First-principles data

[HISS] rhombohedral Sn4GeSi3 (R3m): bulk modulus = 62 GPa
[GGA-PBEsol] tetragonal InAg2O4 (I41/a): bulk modulus = 145 GPa
[GGA-PBEsol] orthorhombic PtIrMo4Nb2 (Pmmm): bulk modulus = 272 GPa
[GGA-PBEsol] monoclinic TiHf2O6 (C2/m): bulk modulus = 147 GPa
[MACE-MPA-0 (machine-learned potential)] orthorhombic VTaN2 (Pmma): bulk modulus = 308 GPa
[GGA-PBEsol] tetragonal GaZr2Mg (P4/mmm): bulk modulus = 93 GPa
[GFN1-xTB (tight binding)] In3Al2P5 (I-4m2): bulk modulus = 70 GPa
[SG4] tetragonal AgRbSe (P4/nmm): bulk modulus = 25 GPa
[HSE] rhombohedral GaZn2Sr (R-3m): bulk modulus = 41 GPa
[PET-MAD-S 1.6 (machine-learned potential)] tetragonal Hg4MgS5 (I-4m2): bulk modulus = 55 GPa
[MACE-MPA-0 (machine-learned potential)] cubic Ni3ZrB (Pm-3m): bulk modulus = 164 GPa
[GGA-PBEsol] tetragonal Rh2MgBaN2 (P4/mmm): bulk modulus = 100 GPa
[PET-OMat-S (machine-learned potential)] orthorhombic LiKTe (Pnma): bulk modulus = 19 GPa
[SevenNet-l3i5 (machine-learned potential)] RuPb2 (I4/mcm): bulk modulus = 84 GPa
[GGA-PBEsol] alpha-aluminium fluoride (R-3c): bulk modulus = 41 GPa; vs experiment: bulk modulus = 53.06 GPa (powder, 295 K, diamond-anvil X-ray diffraction)
[MACE-MPA-0 (machine-learned potential)] Ba3ZnO (Pm-3m): bulk modulus = 27 GPa